GGA-PBEsol predicts that Mo<sub>4</sub>IrRhCu<sub>2</sub> (space group P4/mmm, tetragonal) has a volume of 13.9 Å³/atom.
GGA-PBEsol predicts that CsMnOsO<sub>6</sub> (space group P312, trigonal) has a volume of 16.2 Å³/atom.
GGA-PBEsol gives InBi (indium bismuthide) (space group P4/nmm, tetragonal) (-2% uniaxial strain along [110]) (remark: doubtful: it relaxed to a cell whose proportions differ from the given one's by over 8%) a volume of 29.0 Å³/atom. Measurements on unstrained InBi (P4/nmm) find a volume of 29.88 Å³/atom (diffraction).
EAM (force field) predicts that Pt<sub>3</sub>PdNi<sub>4</sub> (space group Pmm2, orthorhombic) has a volume of 12.8 Å³/atom.
GGA-PBEsol gives PbNbF<sub>6</sub> (space group Fm-3m, cubic) a volume of 21.6 Å³/atom.
GGA-PBEsol gives FeIr<sub>2</sub>Al<sub>3</sub> (space group P4/mmm, tetragonal) a volume of 12.7 Å³/atom.
SevenNet-0 (machine-learned potential) predicts that CePtPO (space group P4/nmm) has a volume of 16.8 Å³/atom.
GGA-PBEsol gives La<sub>3</sub>Ni<sub>2</sub>O<sub>7</sub> (La327) (space group I4/mmm, tetragonal) (remark: doubtful) a volume of 12.0 Å³/atom. As measured, La3Ni2O7 (Cmcm) has a volume of 12.56 Å³/atom (diffraction).
HSE gives PuGa2 (space group P6/mmm) (remark: doubtful: it relaxed to a cell whose proportions differ from the given one's by over 8%) a volume of 21.0 Å³/atom.
r²SCAN gives CsKNa<sub>2</sub>Te<sub>2</sub> (space group P2<sub>1</sub>/m, monoclinic) a volume of 37.9 Å³/atom.
SevenNet-l3i5 (machine-learned potential) predicts that YZrTaO<sub>6</sub> (space group P-31c, trigonal) has a volume of 13.6 Å³/atom.
DFT-LDA gives B2 TaRu (space group Pm-3m, cubic) (at 4.5 GPa) a volume of 15.0 Å³/atom. Experiment gives TaRu (Pm-3m) at ambient pressure a volume of 16.19 Å³/atom (diffraction).
r²SCAN gives Ba4PBiS (space group I4mm) a volume of 41.8 Å³/atom.
PET-OMat-S (machine-learned potential) predicts that YAlGeO5 (space group Pbam) (+4.5% biaxial strain in the (010) plane) has a volume of 11.5 Å³/atom.
r²SCAN+rVV10 predicts that TaPdTe<sub>4</sub> (space group Cm, monoclinic) has a volume of 26.7 Å³/atom.
r²SCAN+D4 gives C<sub>11</sub>H<sub>17</sub>NS<sub>3</sub> (space group P1, triclinic) a volume of 9.9 Å³/atom.
PET-MAD-S 1.6+D3(BJ) (machine-learned potential) gives C2Cl6Br5SeTa (space group Cmc21) a volume of 29.5 Å³/atom.
r²SCAN predicts that D019 V<sub>3</sub>Sn has a volume of 15.4 Å³/atom. As measured, V3Sn (P63/mmc) has a volume of 15.99 Å³/atom (diffraction).
GGA-PBEsol gives Hf<sub>6</sub>SnBi<sub>2</sub> (space group P-62m, hexagonal) (-3% uniaxial strain along [0001]) a volume of 22.1 Å³/atom.
GGA-PBEsol gives MgAl<sub>2</sub>GeO<sub>6</sub> (space group R-3, rhombohedral) a volume of 10.1 Å³/atom.
PET-MAD-S 1.6 (machine-learned potential) predicts that InGa<sub>2</sub>AlP<sub>2</sub>N<sub>2</sub> (space group P2, monoclinic) has a volume of 16.4 Å³/atom.
r²SCAN+D4 predicts that CS14 (space group R-3m) has a volume of 25.9 Å³/atom. In the lab, it shows a volume of 25.30 Å³/atom (diffraction).
r²SCAN+D3(BJ) predicts that HfW2S8 (space group P-3m1) has a volume of 25.3 Å³/atom.
DFT-LDA gives rutile titanium dioxide a volume of 10.1 Å³/atom. Experimentally, it has a volume of 10.40 Å³/atom (diffraction).